Computed values

Crystal, Symmetry, Method, Result, experimental value
RhZrSi, Pnma, DFT-r2SCAN, ρ 7.69 g/cc; formation energy ΔEcp relative to the most competing phases -81 meV/atom; cohesion energy 6.43 eV per atom; total DOS at the Fermi energy 0.61 per eV per atom, -
TlPdCl3, Cmcm, r2SCAN+rVV10, ρ 5.91 g/cc; formation energy ΔEcp relative to the most competing phases 41 meV/atom; cohesion energy 3.05 eV per atom, -
Li2ZnCl4, I-42m, DD-r2SCANH with spin-orbit coupling, Eg^dir − Eg (DD-r2SCANH) 0.00 eV, -
GaCaN, P4/nmm, DFT-r2SCAN, average volume per atom 15.9 Å³ per atom, volume 16.05 Å³/atom (diffraction)